First-principles data

[r²SCAN+rVV10] chalcopyrite silver indium selenide: bulk elastic modulus = 54 GPa; vs experiment: bulk modulus = 42 GPa (chalcopyrite)
[r2SCAN meta-GGA] NiTe2 [Pnma]: bulk elastic modulus = 62 GPa; vs experiment: NiTe2 (P-3m1): bulk modulus = 53.3 GPa (synchrotron powder XRD at room temperature)
[DFT (PBEsol)] Ta₄O [P2/c]: bulk elastic modulus = 241 GPa
[r²SCAN+U] Na₂PbNiO₄ [C2/c]: bulk elastic modulus = 111 GPa
[r²SCAN+rVV10] KPrS2 [R-3m]: bulk elastic modulus = 44 GPa
[r²SCAN+rVV10] SnBi3Sb6 [P1]: bulk elastic modulus = 36 GPa
[r2SCAN meta-GGA] ordered Sn₀.₂₅Ge₀.₂₅Si₀.₅ [Pna2₁]: bulk elastic modulus = 74 GPa
[r2SCAN meta-GGA] Ti4V4Fe15Si9 [R3m]: bulk elastic modulus = 257 GPa
[r2SCAN meta-GGA] LiCuIn₂Te₄ [I4̄]: bulk elastic modulus = 36 GPa
[r2SCAN meta-GGA] La₄NdRu₄As₂P₂O₆ [I4mm]: bulk elastic modulus = 89 GPa
[r²SCAN+U] YTiO₃ [Pca2₁]: bulk elastic modulus = 119 GPa; vs experiment: YTiO3 (GdFeO3-type perovskite, Pnma): bulk modulus = 163 GPa (isothermal, from high-pressure compression)
[r2SCAN meta-GGA] V2CCl2 [P-3m1]: bulk elastic modulus = 47 GPa
[r2SCAN meta-GGA] Nb₆PtAl [Pm3̄]: bulk elastic modulus = 192 GPa
[r2SCAN meta-GGA] RbNb₃Se₃ [P2₁/m]: bulk elastic modulus = 28 GPa
[r²SCAN+U] Sr₆PbFe₄O₁₀Cl₆ [P4/mmm]: bulk elastic modulus = 51 GPa
[r2SCAN meta-GGA] TaWCN [Pmm2]: bulk elastic modulus = 379 GPa